How well do first-principles methods describe quartz-type BPO4?

### Volume
| source | value | notes |
|---|---|---|
| measured | 9.48 Å³/atom | diffraction |
| DFT (LDA) | 9.361 Å³/atom | calculated |
| hybrid DFT (HSE06) | 9.71 Å³/atom | calculated |
| DFT (r2SCAN) | 9.58 Å³/atom | calculated |
| r²SCAN0 | 9.45 Å³/atom | calculated |
| PBE+D3 | 9.751 Å³/atom | calculated |
| r²SCAN+rVV10 | 9.43 Å³/atom | calculated |
| MACE-MPA-0 (machine-learned potential) | 10.04 Å³/atom | calculated |
| SevenNet-0 (machine-learned potential) | 9.96 Å³/atom | calculated |
| optB88-vdW | 9.495 Å³/atom | calculated |
| DFT-PBEsol | 9.686 Å³/atom | calculated |
| PET-OMAD-S (machine-learned potential) | 9.699 Å³/atom | calculated |
| the RPA on the volume (on r²SCAN's orbitals) | 9.42 Å³/atom | calculated |
| DFT-PBE | 10 Å³/atom | calculated |

### Lattice constant a
| source | value | notes |
|---|---|---|
| measured | 4.47 Å | low-quartz, prepared under high pressure |
| measured | 4.46 Å | diffraction |
| DFT (LDA) | 4.437 Å | calculated |
| DFT-PBE | 4.547 Å | calculated |
| DFT (r2SCAN) | 4.475 Å | calculated |
| DFT-PBEsol | 4.493 Å | calculated |

### Lattice constant c
| source | value | notes |
|---|---|---|
| measured | 9.93 Å | low-quartz, prepared under high pressure |
| DFT-PBE | 10.06 Å | calculated |
| DFT (r2SCAN) | 9.941 Å | calculated |
| DFT-PBEsol | 9.972 Å | calculated |
| DFT (LDA) | 9.884 Å | calculated |